| crystal | symmetry | theory | result | experimental value |
|---|---|---|---|---|
| potassium lutetium rhenium hydride K2LuReH6 | Fm-3m | r²SCAN+rVV10 | calculated band gap 1.04 eV | - |
| K2S2O7 | P1 | GGA-PBE | volume 17.7 Å³ per atom | K2S2O7 (C2/c): volume = 14.95 Å³/atom (diffraction) |
| yttrium iron oxide Y3FeO6 | R3 | r²SCAN | formation energy -3.23 eV per atom | - |
| MnReCl6 | R3 | r²SCAN+U | net magnetic moment 0.00 μB per atom | - |
| cadmium palladium fluoride CdPd2F6 | P21212 | r²SCAN | largest atomic moment 1.35 μB; magnetisation 0.00 T; lead of parallel spins over the best other order -116 meV per magnetic atom | - |
| MnCrAsO6 | P-421m | r²SCAN+U | density 5.44 g/cm³ | - |
| sodium neodymium selenide NaNdSe2 | P-3m1 | r²SCAN+rVV10 | density 4.91 g/cm³; energy above competing phases 57 meV/atom | - |
| lutetium scandium chloride LuScCl3 | C2/m | HSEsol | volume 24.5 Å³ per atom | - |